Li₂Cu₃ (101) in I4/mmm, No. 139; r²SCAN; work function φ: 3.37 eV
ε-TiO; G0W0@r²SCAN; G0W0 electron lifetime at 2 eV: 5.2 fs; λ_IMFP of electrons at an energy of 2 eV (G0W0): 0.7 nm; λ_IMFP of electrons at an energy of 5 eV (G0W0): 0.4 nm; G0W0 hole lifetime at 2 eV: 8.2 fs; G0W0 hole inelastic mean free path at 2 eV: 1.76 nm
Ca₃CdO₄ in Cmmm, No. 65; r²SCAN0; net magnetization: 0.00 μ_B/atom
Ca₂V₂O₇ in P1̄, No. 2; Boltzmann equation in r²SCAN; relative coherence contribution to the lattice thermal conductivity at 300 K (BTE, r2SCAN): 23.40 %; max/min LTC anisotropy at 300 K (DFT-r2SCAN + BTE): 1.52; r2SCAN BTE phonon thermal conductivity κph in the direction of poorest heat conduction at 300 K: 2.03 W m-1 K-1; r2SCAN Boltzmann-equation mean phonon linewidth relative to frequency at 300 K: 3.33 %; lattice thermal conductivity (κxx + κyy + κzz)/3 at 300 K in r2SCAN: 2.4 W m-1 K-1
ZrSb in Cmcm, No. 63; r²SCAN, with independent particles; Im(ñ) of the film at 365 nm: 2.23; 365 nm refractive index (RI) of the film: 3.08
Cs₃AuO in P6₃/mmc, No. 194; r²SCAN+rVV10; calculated band gap: 1.65 eV
AcSb in Fm3̄m, No. 225; r²SCAN+rVV10; shear elastic modulus: 33 GPa; tensile modulus: 82 GPa
Y₃MgAl in Cmcm, No. 63; r²SCAN; bulk modulus B: 52 GPa
Zr3Ag4Zn2 in Cccm; r²SCAN+rVV10; shear elastic modulus: 55 GPa; tensile modulus: 144 GPa
Li2BaMg(PO4)2 in P-3; r²SCAN; average volume per atom: 11.1 Å3/atom
ScV₂O₆ in Cm, No. 8; Boltzmann equation in r²SCAN+U (remark: without scattering by spins); ratio of maximum to minimum directional lattice thermal conductivity at 300 K from the Boltzmann transport equation with r2SCAN+U: 2.35; lattice thermal conductivity along the least conductive direction at 300 K (r2SCAN+U): 1.52 W m-1 K-1; r2SCAN+U BTE lattice thermal conductivity κ_lat at 300 K, averaged over x, y and z: 2.86 W m-1 K-1
SrWN₃ in P2₁/c, No. 14; r²SCAN+rVV10; ρ: 6.34 g/cm³; energy relative to competing phases: 245 meV/atom; cohesive energy of the solid: 5.63 eV/atom
ordered Mg₀.₄Cd₀.₆Se in I4̄m2, No. 119; ensemble Monte Carlo (on r²SCAN's valleys corrected by HSE06); electron vd,max: 1.77 10⁷ cm/s; electric field to reach 90% of the maximum electron drift velocity: 36 kV/cm; Monte Carlo electron mobility along the field: 510 cm² V⁻¹ s⁻¹; average electron transit velocity for the first 50 nm traveled in a 100 kV/cm field: 2.72 10⁷ cm/s
TbHTe (202̄1) in P6̄m2, No. 187; r²SCAN (remark: may be polar); surface energy per unit area: 0.89 J/m^2
Sr2PbO4-type Cd₂SnO₄; phonons at Γ and the response to a field (r²SCAN); ε_static as supplied to AMSET: 13.4; effective polar-optical-phonon (POP) energy: 57 meV
Zr₃Ta₂C₅ in R3̄m, No. 166; linear response in r²SCAN; EPC constant λ: 0.56
Y₆N₅ in C2/m, No. 12; r²SCAN; shear elastic modulus: 102 GPa; tensile modulus: 247 GPa
HgIn₂O₄ in Fd3̄m, No. 227; r²SCAN; phononic thermal conductivity κph parallel to the crystallographic a axis at 300 K from the BTE at the r2SCAN level: 4.30 W m-1 K-1; phonon thermal conductivity along b at 300 K from r²SCAN Boltzmann transport calculations: 4.30 W m-1 K-1; lattice thermal conductivity along [001] at 300 K obtained by solving the BTE with r2SCAN force constants: 4.30 W m-1 K-1; phonon mean free path at 50% cumulative lattice thermal conductivity at 300 K (BTE, r2SCAN): 8.5 nm; directionally averaged lattice thermal conductivity κl at 300 K for a monoisotopic composition (Peierls–Boltzmann equation, r2SCAN): 4.31 W m-1 K-1; four-phonon contribution to the total scattering rate of heat-carrying phonons at 300 K (BTE, r2SCAN): 7.9 %
Cu3PSe3S in Cm; HSE; net magnetization: 0.00 μ_B/atom
Ni₂PdSe₂ (110) in I4/mmm, No. 139; r²SCAN; surface energy per unit area: 0.89 J/m^2
perovskite GdMnO₃; r²SCAN; bulk modulus B: 164 GPa; vs experiment: bulk modulus = 175 GPa (orthorhombic perovskite, 300 K, synchrotron powder XRD in DAC)
Ca₃SbBO₃ in P6₃/mmc, No. 194, wavelength: 589; HSE06 with independent particles, at 589 nm; sub-direct-gap refractive index at 589 nm calculated with the HSE06 hybrid functional: 2.40; HSE06 birefringence at 589 nm (if below the direct band gap): 0.094
Ca₃Al₃NbSi₂O₁₄ in P321, No. 150; r²SCAN, harmonic; min ω_opt(Γ) (r2SCAN, < 0 if imaginary): 72 cm-1; r2SCAN frequency of the softest cell-doubling mode (imaginary shown as negative): 63 cm-1; r2SCAN most negative phonon frequency (0 if no imaginary modes): 0 cm-1; highest r2SCAN phonon frequency: 1053 cm-1; r²SCAN mean phonon frequency: 443 cm-1; upper edge divided by lower edge of the lowest-frequency gap in the r2SCAN phonon spectrum (set to 1 without a gap): 1.05
HgIn2S4 in Fd-3m; r²SCAN+rVV10; net magnetization: 0.00 μ_B/atom
Fe₅(PO₄)₄ in P1̄, No. 2; r²SCAN+U, with PBEsol+U's ε∞; maximum zone-center phonon frequency with LO-TO splitting: 1224 cm-1; polar coupling factor 1/ε(∞) − 1/ε(0): 0.152
HoIn₃ in Pm3̄m, No. 221; r²SCAN; ρ: 8.75 g/cm³; energy relative to competing phases: -80 meV/atom; density of states at the Fermi level: 0.47 per eV per atom
SrLaIr in P21/m; r²SCAN, with independent particles; Im(ñ) of the film at 365 nm: 1.99; 365 nm refractive index (RI) of the film: 2.27
VFe₂AlB₄ (111) in Pmmm, No. 47; r²SCAN; work function φ: 4.78 eV
Ni₃Be₂Si in P3̄m1, No. 164; r²SCAN+rVV10; formation enthalpy: -0.50 eV/atom
MnSn₂O₆ in P4₂/mnm, No. 136; r²SCAN+U; shear elastic modulus: 107 GPa; tensile modulus: 275 GPa
ZnInAsSe in R3m, No. 160; DD-r²SCANH with spin-orbit coupling; excess of the smallest direct bandgap over the fundamental bandgap at the DD-r2SCANH level: 0.00 eV
SrMgSn (001) in Pnma, No. 62; r²SCAN; surface energy per unit area: 0.73 J/m^2